Crystal  Symmetry  Theory  Volume [Å³/atom]  expt.
spinel CdSc2S4  -  DFT-PBE  23  -
kyawthuite (bismuth antimonate)  C2/c  DFT-r2SCAN  13  volume 12.86 Å³/atom (293 K, diffraction)
rutile-type iron(II) fluoride  -  DFT-PBEsol  12  volume 12.17 Å³/atom (diffraction)
cotunnite-type calcium hydride  -  MS2  12  volume 11.98 Å³/atom (diffraction)